{"compound": "orthorhombic CsB2TaO6", "space_group": "Pmn2_1, no. 31", "system": "Ga_B defect, 25% Ga", "method": "PBE0", "calculated largest spacing between adjacent energy levels near the Fermi level [eV]": 5.559, "calculated gap between the highest occupied and lowest unoccupied levels [eV]": 5.559}
{"compound": "rhombohedral Al3InSb4", "space_group": "R3m, no. 160", "method": "GGA-PBEsol", "calculated largest spacing between adjacent energy levels near the Fermi level [eV]": 0.773, "calculated gap between the highest occupied and lowest unoccupied levels [eV]": 0.773}
{"compound": "Pb3S2Se", "space_group": "Cm", "method": "HSE", "calculated largest spacing between adjacent energy levels near the Fermi level [eV]": 0.919, "calculated gap between the highest occupied and lowest unoccupied levels [eV]": 0.919}
{"compound": "rhombohedral moly disulfide", "system": "As_S defect (site 1 of 2), 5.56% As", "method": "r2SCAN+rVV10", "calculated largest spacing between adjacent energy levels near the Fermi level [eV]": 0.757, "calculated gap between the highest occupied and lowest unoccupied levels [eV]": 0.000}
{"compound": "monoclinic Cu2K4RaRb5Sb4", "space_group": "Cm, no. 8", "system": "close pair", "method": "HSE", "calculated largest spacing between adjacent energy levels near the Fermi level [eV]": 1.204, "maximum atom-resolved spin moment [Bohr magnetons]": 0.000}
{"compound": "Cd2Zn2SSe3", "space_group": "R3m", "system": "Te substituting for Se (next to 4 Zn), 1 in 12", "method": "r²SCAN", "calculated largest spacing between adjacent energy levels near the Fermi level [eV]": 1.106, "calculated gap between the highest occupied and lowest unoccupied levels [eV]": 1.106}
{"compound": "titanium(II) bromide", "system": "vanadium-for-Ti substitution in a sheet, 25% V", "method": "GGA-PBEsol", "remark": "doubtful: the cell's symmetry or starting geometry may have kept it from a lower structure", "calculated largest spacing between adjacent energy levels near the Fermi level [eV]": 0.239, "calculated gap between the highest occupied and lowest unoccupied levels [eV]": 0.131}
{"compound": "monoclinic Al8P5As3", "space_group": "Cm, no. 8", "system": "Si_As defect (site 2 of 2), 16.7% Si", "method": "r²SCAN", "calculated largest spacing between adjacent energy levels near the Fermi level [eV]": 1.699, "calculated gap between the highest occupied and lowest unoccupied levels [eV]": 0.000}
{"compound": "diantimony trisulfide", "system": "neutral Sb_S defect (2-fold site) in a sheet, 30-atom cell", "method": "GGA-PBEsol", "remark": "doubtful", "calculated largest spacing between adjacent energy levels near the Fermi level [eV]": 0.647}
{"compound": "monoclinic tritin tetraoxide", "space_group": "P2_1/c, no. 14", "system": "Ru_Sn defect (3-fold site), 1 in 12", "method": "MS-B86bl", "calculated largest spacing between adjacent energy levels near the Fermi level [eV]": 0.812, "calculated gap between the highest occupied and lowest unoccupied levels [eV]": 0.812, "experiment": "Sn3O4 (P21/c): band gap 2.46 eV (powder, nanostructure, UV-vis diffuse reflectance)"}
{"compound": "monoclinic Ga2SSe2", "space_group": "Cc, no. 9", "system": "neutral V_S defect, 30-atom cell", "method": "r²SCAN", "calculated largest spacing between adjacent energy levels near the Fermi level [eV]": 1.907, "calculated gap between the highest occupied and lowest unoccupied levels [eV]": 1.907}
{"compound": "BiSb3S3Te3", "system": "Sn substituting for Bi in a sheet, 1 in 4", "method": "HSE", "calculated largest spacing between adjacent energy levels near the Fermi level [eV]": 0.426, "calculated gap between the highest occupied and lowest unoccupied levels [eV]": 0.189, "net spin magnetization integrated over the cell [Bohr magnetons]": 1, "maximum atom-resolved spin moment [Bohr magnetons]": 0.185}
{"compound": "orthorhombic disilicon dinitride oxide", "space_group": "Cmc2_1, no. 36", "system": "Pd_Si defect, 1 in 24", "method": "GGA-PBEsol", "remark": "doubtful: the cell isn't fully relaxed", "calculated largest spacing between adjacent energy levels near the Fermi level [eV]": 3.123, "calculated gap between the highest occupied and lowest unoccupied levels [eV]": 0.290}
{"compound": "zircon-type lutetium vanadate", "space_group": "I4_1/amd, no. 141", "system": "Cd_V defect, 1 in 6", "method": "HSE", "calculated largest spacing between adjacent energy levels near the Fermi level [eV]": 2.248, "calculated gap between the highest occupied and lowest unoccupied levels [eV]": 1.578, "net spin magnetization integrated over the cell [Bohr magnetons]": 3, "maximum atom-resolved spin moment [Bohr magnetons]": 0.606, "experiment": "LuVO4 (I41/amd): optical gap 3.76 eV (at an unstated temperature, by optical absorption, on a single crystal)"}
{"compound": "theta-aluminum(III) oxide", "system": "Rh_Al defect (6-fold site), 1 in 24", "method": "HSE", "calculated largest spacing between adjacent energy levels near the Fermi level [eV]": 4.737, "calculated gap between the highest occupied and lowest unoccupied levels [eV]": 4.737, "experiment": "undoped Al2O3 (θ, C2/m): band gap 7.4 eV"}
{"compound": "cubic AlGa6InN8", "space_group": "F-43m, no. 216", "system": "neutral N_i defect, 32-atom cell", "method": "RS-DDH", "calculated largest spacing between adjacent energy levels near the Fermi level [eV]": 1.863, "calculated gap between the highest occupied and lowest unoccupied levels [eV]": 1.863, "net spin magnetization integrated over the cell [Bohr magnetons]": 1, "maximum atom-resolved spin moment [Bohr magnetons]": 0.469}
{"compound": "monoclinic Cs2GeSe3", "space_group": "C2/m, no. 12", "method": "BEEF-vdW", "calculated largest spacing between adjacent energy levels near the Fermi level [eV]": 1.793, "calculated gap between the highest occupied and lowest unoccupied levels [eV]": 1.793}
{"compound": "rhombohedral ZnCdSSe", "space_group": "R3m, no. 160", "system": "In_Cd defect (site 2 of 4), 1 in 12", "method": "GGA-PBEsol", "calculated largest spacing between adjacent energy levels near the Fermi level [eV]": 0.220, "calculated gap between the highest occupied and lowest unoccupied levels [eV]": 0.000, "experiment": "Cd0.5Zn0.5S0.5Se0.5 (wurtzite, P63mc): band gap 2.45 eV (film, 300 K, optical transmission)"}
{"compound": "benitoite-type BaSi4O9", "system": "Mn_Si defect (6-fold site), 1 in 8", "method": "HSE12s", "calculated largest spacing between adjacent energy levels near the Fermi level [eV]": 4.515, "calculated gap between the highest occupied and lowest unoccupied levels [eV]": 4.515, "net spin magnetization integrated over the cell [Bohr magnetons]": 3, "maximum atom-resolved spin moment [Bohr magnetons]": 2.782}
{"compound": "orthorhombic silicon monotelluride", "space_group": "Cmc2_1, no. 36", "method": "HSE06+D3(BJ)", "calculated largest spacing between adjacent energy levels near the Fermi level [eV]": 1.325, "calculated gap between the highest occupied and lowest unoccupied levels [eV]": 1.325, "experiment": "SiTe (amorphous): optical gap 1.24 eV (mobility edge to mobility edge transition, pump-probe reflectivity)"}
{"compound": "tetragonal RhSbO4", "space_group": "I4_1md, no. 109", "system": "neutral V_Sb defect, 24-atom cell", "method": "HSE", "calculated largest spacing between adjacent energy levels near the Fermi level [eV]": 1.036, "calculated gap between the highest occupied and lowest unoccupied levels [eV]": 0.000}
{"compound": "CaV2O5", "space_group": "P21/m", "method": "CAM-B3LYP", "remark": "doubtful", "calculated largest spacing between adjacent energy levels near the Fermi level [eV]": 6.869}
{"compound": "orthorhombic Sn2Sr3O7", "space_group": "Cmcm, no. 63", "system": "Te_Sn defect, 1 in 4", "method": "DD-PBE0", "calculated largest spacing between adjacent energy levels near the Fermi level [eV]": 3.065, "calculated gap between the highest occupied and lowest unoccupied levels [eV]": 3.065}
{"compound": "trigonal Au3NiKC6N6", "space_group": "P312, no. 149", "system": "neutral N_C defect, 34-atom cell", "method": "GGA-PBEsol", "remark": "doubtful", "calculated largest spacing between adjacent energy levels near the Fermi level [eV]": 0.356}